Simulation summary

- trigonal BaZnSbH in P3m1: DFT-PBEsol Debye temperature from elastic constants 275.7 K
- Co2CuAl2 in Cm: EAM (force field) (remark: doubtful: it relaxed to a cell whose proportions differ from the given one's by over 8%) V/N 13.3 Å3/atom
- AlY4Ga3 in P4/mmm: DFT-PBEsol bulk modulus B 70 GPa
- monoclinic BaSrMgB<sub>2</sub>S<sub>6</sub> in Cm, ε<sub>biax</sub> = -1% in the (100) plane: DFT (r2SCAN) (remark: without LO-TO splitting) highest phonon wavenumber at q = 0 (without LO–TO splitting) 866 cm⁻¹
- monoclinic Mg<sub>6</sub>Te<sub>5</sub>S in Pm: DFT-PBEsol E<sub>form</sub> -0.90 eV/atom
- cubic Mg<sub>4</sub>CoPt<sub>3</sub>Sb<sub>4</sub> in P-43m: r2SCAN-L E<sub>form</sub> -0.58 eV/atom
- WPt2Ni in I4/mmm: SevenNet-l3i5 (machine-learned potential) arithmetic mean of the Voigt and Reuss shear moduli 87.14 GPa, aggregate Young's modulus Y (VRH) 235.9 GPa, c<sub>11</sub> 322.6 GPa, c<sub>12</sub> 242.4 GPa, c<sub>13</sub> 221.7 GPa, c<sub>33</sub> 405.5 GPa
- monoclinic OsFeP<sub>4</sub> in P2/m: DFT (LDA) theoretical energy gap 0.29 eV
- rhombohedral Cd<sub>2</sub>Mg<sub>5</sub>Se<sub>7</sub> in R3m: DFT (r2SCAN) Debye temperature from elastic constants 230.5 K
- YSn3Sb4 in Pm-3m: hybrid DFT (HSE06) density of electronic states g(E) within roughly 0.4 eV on either side of the Fermi level 0.415 states/eV per atom
- tetragonal Mo<sub>5</sub>CuAl<sub>2</sub> in P-4m2: SevenNet-0 (machine-learned potential) (remark: without LO-TO splitting) highest phonon wavenumber at q = 0 (without LO–TO splitting) 316 cm⁻¹
- monoclinic Ag<sub>4</sub>Cd<sub>2</sub>Si<sub>2</sub>Se<sub>7</sub>S in Pm: MS-PBEl conduction-band effective mass 0.13 m_e
- monoclinic SrAsH in P2<sub>1</sub>/m, ε<sub>biax</sub> = +1.6% in the (010) plane: hybrid DFT (HSE06) theoretical energy gap 1.22 eV
- ScSb in P63/mmc, at 0.5 GPa: PET-OMat-S (machine-learned potential) V/N 26.0 Å3/atom [observed: ScSb (Fm-3m) at ambient pressure: volume = 24.87 Å³/atom (diffraction)]
- tetragonal Ag<sub>3</sub>BiS<sub>4</sub> in I-42m, constrained to the Ag<sub>3</sub>BiSe<sub>4</sub> lattice: DFT (r2SCAN) (remark: without LO-TO splitting) highest phonon wavenumber at q = 0 (without LO–TO splitting) 231 cm⁻¹
- hexagonal LiCuS in P6<sub>3</sub>/mmc: DFT-PBEsol (remark: without LO-TO splitting) highest phonon wavenumber at q = 0 (without LO–TO splitting) 366 cm⁻¹
- monoclinic Hf<sub>3</sub>ZnCd<sub>2</sub>Ga<sub>6</sub> in C2/m: PET-OMat-S (machine-learned potential) E<sub>form</sub> -0.29 eV/atom
- HfSTe in R-3m: HSE06+D3(BJ) (remark: doubtful: the gap is so narrow that the bands may be crossed or inverted) theoretical direct gap E<sub>g</sub>,dir 1.038 eV
- orthorhombic Cu<sub>2</sub>ZnSiSe<sub>2</sub>Te<sub>2</sub> in Fmm2: vdW-DF3-opt2 V/N 24.0 Å3/atom
- BaPt2As2 in I4/mmm: AM05 density of electronic states g(E) within roughly 0.2 eV on either side of the Fermi level 0.464 states/eV per atom
- orthorhombic PN<sub>2</sub>F<sub>5</sub> in Immm: r2SCAN+D3(BJ) (remark: without LO-TO splitting) highest phonon wavenumber at q = 0 (without LO–TO splitting) 2419 cm⁻¹
- C15 ZrCo<sub>2</sub> in Fd-3m, under uniaxial strain of +0.8% in the [001] direction: DFT-PBEsol density of electronic states g(E) within roughly 0.2 eV on either side of the Fermi level 1.240 states/eV per atom, polarization-averaged intraband plasma energy 3.864 eV, basal-plane Drude plasma energy ħω_p 3.856 eV, bare c-axis plasma frequency ω<sub>p</sub>,c 3.879 eV, orientation-averaged ρλ product 8.323 10⁻¹⁶ Ω m², product of resistivity and electron mean free path in the ab plane 8.365 10⁻¹⁶ Ω m²
- cubic TiAgAl<sub>2</sub> in Fm-3m: DFT (r2SCAN) a-axis lattice constant 6.359 Å, ρ<sub>calc</sub> 5.416 g/cm³, average nearest-neighbour interatomic distance 2.754 Å
- rhombohedral Al<sub>2</sub>PSb in R3m, at 1 gigapascals: PET-OMAD-S (machine-learned potential) V/N 24.1 Å3/atom
- CdHgZn2Te4 in Cm: DFT (LDA) V/N 30.0 Å3/atom
- orthorhombic Ti<sub>4</sub>Mo<sub>3</sub>Pt in Pmmm: DFT (r2SCAN) ρ<sub>calc</sub> 8.985 g/cm³, average nearest-neighbour interatomic distance 2.694 Å, a-axis lattice constant 3.167 Å, length of lattice vector b 4.494 Å, unit-cell parameter c 8.756 Å, average of the 8 shortest interatomic distances from the Pt site 2.735 Å
- W4SeTe7 in Cm: evGW@r2SCAN theoretical direct gap E<sub>g</sub>,dir 1.463 eV
- orthorhombic Cs<sub>3</sub>KH<sub>3</sub>Br in Pmmm: DFT (r2SCAN) maximum zone-centre vibrational frequency of the computational cell 670.2 cm⁻¹
- Rb3KI4 in Cmmm, -3% biaxial strain in the (001) plane: SCAN+rVV10 strain energy 6.715 meV atom⁻¹, direction-averaged in-plane stress σ<sub>ip</sub> (positive for tension) -0.784 GPa
- tetragonal AgCuTlInS<sub>4</sub> in I-4: hybrid DFT (HSE06) V/N 23.5 Å3/atom
- rhombohedral KLuIn<sub>2</sub>Br<sub>6</sub> in R3: PET-OMat-S (machine-learned potential) (remark: without LO-TO splitting) highest phonon wavenumber at q = 0 (without LO–TO splitting) 158 cm⁻¹
- BeO in Fm-3m: WC E<sub>form</sub> -2.38 eV/atom [observed: BeO (P63mc): formation enthalpy = -610 kJ/mol (298 K)]